Simulation summary

| Formula | Symmetry | Case | measured | Theory | Remark | Result |
|---|---|---|---|---|---|---|
| ordered Ge0.75Si0.25C | #187 | +2% axial strain in the [11-20] direction | - | LDA | - | mh* (harmonic average over directions) 0.574 m_e |
| AlPt2Sc | #225 | - | - | r²SCAN+SOC | - | formation energy -1.16 eV atom⁻¹ |
| Ge6PbSe8 | #148 | - | - | optB88-vdW | - | theoretical band-gap energy 0.00 eV |
| BaSr2AlO4F | I4/mcm | - | - | HSE06+BSE | - | binding energy Eb of the lowest-energy direct exciton 0.707 eV; n at 589 nm including e–h interaction 1.903 |
| Br3CsMn | #194 | +1% (0001) biaxial strain | - | HISS | not the ground state | theoretical band-gap energy 4.44 eV |
| LiSeAsS | Cm | -1% biaxial strain in the (100) plane | - | PBEsol | - | E_onset (α = 10 μm⁻¹) 0.544 eV; reflectivity at 589 nm 50.15 %; optical constant n at 589 nm 2.660; k at 589 nm 2.819; optical constant n at 193 nm 2.066; k at 193 nm 1.829 |
| AgCl | #160 | - | AgCl (Fm-3m): Poisson's ratio = 0.414 (isotropic average of measured elastic constants); AgCl (phase not stated): Debye temperature = 183 K (100 to 300 K, calorimetric, chosen to fit specific heat at 100-300 K); AgCl (rock salt, Fm-3m): longitudinal speed of sound = 3.114 km/s (295 K, Hill average of single-crystal elastic constants, ultrasonic pulse), transverse speed of sound = 1.206 km/s (300 K, Hill average of single-crystal constants, ultrasonic pulse) | MACE-MPA-0 (machine-learned potential) | - | single-crystal elastic constant C44 2.26 GPa; Voigt-Reuss-Hill Poisson ratio ν_VRH 0.459; polycrystalline longitudinal sound velocity 2.864 km/s; polycrystalline shear wave velocity 0.787 km/s; Debye characteristic temperature from elastic data 87.90 K |
| Nb2Ni | #65 | Amm2-type ordering | - | r²SCAN+rVV10 | - | D(E) averaged from about 0.4 eV below to about 0.4 eV above EF 1.035 states/eV per atom; total energy with respect to the Fmmm-ordered phase 95.27 meV per atom |